When barium tellurite [R3m] is calculated with HSE06 hybrid DFT, the calculated band gap is 2.53 eV. In experiments on BaTeO3 (P21/m), the band gap is 3.7 eV (powder, diffuse reflectance).

We ran r2SCAN meta-GGA on Ga2SiO5 [P21/m] and found that its calculated band gap is 4.29 eV.